Simulation summary

Crystal, Symmetry, System, Functional, Remark, Result, observed
NdFeO3, Pnma, "neutral O vacancy, O-rich", r2SCAN+U, -, formation enthalpy 4.99 eV, -
Ac4Mg3Ir2, #10, -, r2SCAN+rVV10, -, total magnetic moment per atom 0.00 μB per atom, -
Ge2TeS, Pmc21, -, r2SCAN+D4, -, total magnetic moment per atom 0.00 μB per atom, -
TiPd3Zn2, #10, "(001) surface plane, slab: large", r²SCAN, -, O adsorption energy (r2SCAN) 0.52 eV; E_ads of CO (r2SCAN) -0.77 eV; r2SCAN adsorption energy of O relative to that of CO 1.30 eV, -
cubic perovskite RbPaO3, -, (210) surface plane, r²SCAN, -, specific surface energy 1.12 J m⁻², -
La5Bi3, #193, (10-12) surface plane, r2SCAN+rVV10, -, specific surface energy 0.89 J m⁻², -
Lu7ZrNiCuGe6, #2, (010) surface plane, RPBE, "on (010), next to Lu", RPBE activation energy for N2* dissociation 1.18 eV, -
Bi2MgTe4, #12, (101) surface plane, r2SCAN+rVV10, -, specific surface energy 0.32 J m⁻², -
Mg2NiIn8, #123, "(113) surface plane, treated as non-magnetic", r²SCAN, -, work function φ 3.94 eV, -
PbBr2, #29, (110) surface plane, r2SCAN+rVV10, -, valence band maximum below the vacuum level 6.70 eV, -
Sr3Nb4O12, Pnma, -, r²SCAN, -, total magnetic moment per atom 0.00 μB per atom, -
KAgHgGeS4, I-4, -, r²SCAN, -, ΔHf -0.60 eV atom⁻¹, -
Ba3HfSn2O9, #123, -, HSE, -, computed band gap 3.17 eV, -
SbAsO4, #14, -, HSE, -, ΔHf -1.21 eV atom⁻¹, -
CdZnTe2, #115, -, HSE, -, computed band gap 1.82 eV, -
Na4Pd7Ga6, #229, (211) surface plane, r²SCAN, -, work function φ 3.35 eV, -
VMoC2, #166, -, r²SCAN, -, V/N 9.6 Å^3/atom, -
MgGa2N2, #166, -, r²SCAN, -, ΔHf -0.66 eV atom⁻¹, -
ScCu4Cd, #216, -, r²SCAN, -, ρ_calc 8.00 g/cm^3; ΔE vs. competing phases -61 meV per atom; cohesive energy 3.68 eV atom⁻¹; total density of states (TDOS) at EF 0.48 per eV per atom, -
Y4Ta12O35S, Cm, -, r2SCANh, -, V/N 12.5 Å^3/atom, -
Fe2O3, #74, -, r2SCAN+U, -, largest local moment 3.97 μ_B; magnetisation μ0M 0.53 T; min(E_non-FM) − EFM -279 meV per magnetic atom, "Fe2O3 (hematite, R-3c): ordered moment = 4.9 μB (for Fe, bulk); Fe2O3 (γ, spinel, Fd-3m): saturation magnetisation = 0.52 T (293 K)"
La4AgTe12, #8, -, r2SCAN+rVV10, -, V/N 32.3 Å^3/atom, -
CrMn, #221, -, r²SCAN, -, ΔHf 0.02 eV atom⁻¹, -
monoclinic Cu2GeS3, Cc, -, DD-RSH-CAM with spin-orbit coupling, -, computed DD-RSH-CAM Eg(min. direct) − Eg(fundamental) 0.00 eV, -
SrI2, P42/mnm, -, HSE, -, V/N 49.5 Å^3/atom, SrI2 (Pbca): volume = 41.18 Å³/atom (diffraction)
Ti2Co2GeTe, #122, -, HSE, -, B (HSE06) 168 GPa; shear modulus (HSE06) 95 GPa; HSE06 Young's modulus 239 GPa, -
InAl3Sb4, #31, -, HSE, -, computed direct band gap 1.41 eV; computed band gap with SOC 1.18 eV, -
Ta7Nb12N20, #187, -, r²SCAN, -, bulk modulus K 340 GPa, -
WRe5Ga6Si6, Cmm2, -, r²SCAN, -, ρ_calc 11.45 g/cm^3; ΔE vs. competing phases 31 meV per atom; cohesive energy 5.31 eV atom⁻¹; total density of states (TDOS) at EF 0.34 per eV per atom, -
Ag2MgSeI2, #36, -, r²SCAN, -, computed band gap 2.16 eV, -
Co2OsGe4Te2, #61, -, r²SCAN, -, V/N 18.3 Å^3/atom, -
V5B12, #166, -, r²SCAN, -, V/N 8.0 Å^3/atom, -